Simulation summary

[HSE06@PBE] NaCl-type gallium mononitride, +0.8% uniaxial deformation along [111]: theoretical lowest direct bandgap = 3.315 eV [lab value: unstrained GaN (2H, P63mc): band gap 3.39 eV (direct)]
[PBEsol] HfZr2TiO8 in Pm, +2.4% biaxial strain in the (001) plane: strain-induced change in total energy = 7.999 meV/atom, average in-plane normal stress (+ tensile, − compressive) = 4.788 GPa
[HSE06@PBE] MoSTe, nanosheet, uniaxial strain of -2% parallel to the shortest primitive vector (remark: doubtful): ionisation energy = 6.08 eV
[LDA] Y2SbTe2S in P-3m1: D(E) averaged from about 0.2 eV below to about 0.2 eV above EF = 0.550 states/eV per atom
[PBE] CoSi in Fm-3m: formation energy from the elements = 0.09 eV per atom [lab value: CoSi (P213): formation enthalpy -100.3 kJ/mol]
[PBEsol] Nb2Zr2HfC2N3 in Imm2, +0.8% uniaxial deformation along [100]: volume per atom = 11.5 Å^3/atom
[PBEsol] Zr2CaSrO6 in Fm-3m: formation energy from the elements = -3.26 eV per atom
[PET-MAD-S 1.6 (machine-learned potential)] TiSnPb2O6 in Fm-3m, (001) in-plane biaxial strain of -2.25%, no out-of-plane cell relaxation: strain-induced change in total energy = 18.27 meV/atom, average in-plane normal stress (+ tensile, − compressive) = -10.75 GPa
[r²SCAN] FeB-type HfSi in Pnma, -2% uniaxial strain along [100]: volume per atom = 16.7 Å^3/atom [lab value: unstrained HfSi (Pnma): volume 16.97 Å³/atom (diffraction)]
[LDA] AlGaZnSe4 in I-4: mh* (harmonic average over directions) = 0.319 m_0, arithmetic mean of the Voigt and Reuss shear moduli = 28.63 GPa, Young's modulus (Voigt–Reuss–Hill average) = 71.52 GPa, C11 = 69.24 GPa, C12 = 33.33 GPa
[PBEsol] ZnLiC12 in P6/mmm: volume per atom = 11.7 Å^3/atom
[PBEsol] CrScC2 in P63/mmc: D(E) averaged from about 0.2 eV below to about 0.2 eV above EF = 0.454 states/eV per atom
[WC] cubic perovskite lead(II) titanate: theoretical Eg = 1.58 eV
[HSEsol] LaLuO3 in P3m1: theoretical Eg = 5.63 eV [lab value: LaLuO3 (Pnma): optical gap 5.6 eV (at an unstated temperature, on a single crystal)]
[PBEsol] WHfN2 in P3m1, with the lattice vectors of TiWN2: nearest-neighbor distance averaged over all atoms = 1.924 Å, average of the 4 shortest interatomic distances from the Hf site = 1.989 Å
[SevenNet-0 (machine-learned potential)] Ni3PtGe2Si2 in Pm: bulk modulus = 146 GPa
[PET-OMat-S (machine-learned potential)] ideal β-cristobalite germanium(IV) oxide, (110) biaxial strain, ε = +2%: strain-induced change in total energy = 8.905 meV/atom, average in-plane normal stress (+ tensile, − compressive) = 3.336 GPa
[HSE06@PBE] SrBa3Te4 in Pm-3m: theoretical Eg = 2.18 eV
[PBEsol] InSc6N7 in R-3m, (0001) biaxial strain, ε = -1% (remark: doubtful: the gap is so narrow that the bands may be crossed or inverted): theoretical Eg = 0.10 eV
[PET-OMat-S (machine-learned potential)] Ge5HfN8 in I-4: formation energy from the elements = -0.24 eV per atom
[PBEsol] Ag3AsO3 in R3c: electron effective mass m* = 1.21 m_0
[MEAM (force field)] Co5Pd in P-6m2, (11-20) biaxial strain, ε = -2.4%: strain-induced change in total energy = 15.59 meV/atom, average in-plane normal stress (+ tensile, − compressive) = -8.834 GPa
[r²SCAN] Na3SbSeS3 in R3m, (0001) biaxial strain, ε = -2.25%: cell parameter a = 9.851 Å, c-axis lattice parameter = 6.685 Å, ρ_calc = 3.244 g/cm3, nearest-neighbor distance averaged over all atoms = 2.577 Å, shortest S nearest-neighbour distance = 2.334 Å, maximum distance from S to its first-shell neighbors = 2.334 Å
[LDA] CsPbBr2Cl in P4/mmm, +1% biaxial strain in the (110) plane (remark: without LO-TO splitting): maximum zone-center phonon frequency (no LO-TO splitting) = 136 cm-1
[PBE+U] CrYCa3O6 in R-3c: cell parameter a = 9.405 Å, c-axis lattice parameter = 11.16 Å
[PBEsol] L21 AlCo2Cr: ρ_calc = 7.303 g/cm3, nearest-neighbor distance averaged over all atoms = 2.440 Å, cell parameter a = 5.636 Å, average of the 8 shortest interatomic distances from the Co site = 2.440 Å [lab value: a = 5.727 Å]
[SevenNet-l3i5 (machine-learned potential)] ZrSi7C8 in R3m: formation energy from the elements = -0.16 eV per atom
[PBEsol] iridium(IV) oxide (IrO2), nanosheet: work function φ = 6.31 eV
[HSE06@PBE] AlGaBAs3 in P3m1: theoretical Eg = 0.84 eV
[PBE] TiSiC2 in Cm, at 2 GPa (remark: doubtful): electron effective mass m* = 1.63 m_0
[HSE06] Ti2PbSrO6 in P4/mmm: theoretical lowest direct bandgap = 3.399 eV
[PBE] Sn3GeO8 in C2/m: theoretical lowest direct bandgap = 0.611 eV